Simulation summary

compound, space group, system, lab value, functional, net spin moment [μB per atom]
TiTaO4, No. 65, -, -, GGA-PBE, 0.12
MoReTe4, No. 187, -, -, DFT-LDA, 0.03
FeBi2Se4, -, 2D sheet, -, revPBE, 0.57
Gd2OSe2, No. 62, -, -, HSE, 2.80
ilmenite-type manganese metastannate, -, "+3% biaxial strain parallel to (0001), zero out-of-plane strain", -, GGA-PBEsol, 0.00
MgMnSe2, No. 8, "+1.5% biaxial strain parallel to (001), zero out-of-plane strain", -, GGA-PBE, 1.25
Ta4Co6RhCu, No. 8, -2.4% (100) biaxial strain, -, GGA-PBEsol, 0.18
NiPt, No. 166, -, "Ni0.5Pt0.5 (alloy, Fm-3m): saturation moment per atom = 0.22 μB (average moment per atom)", GGA-PBEsol, 0.53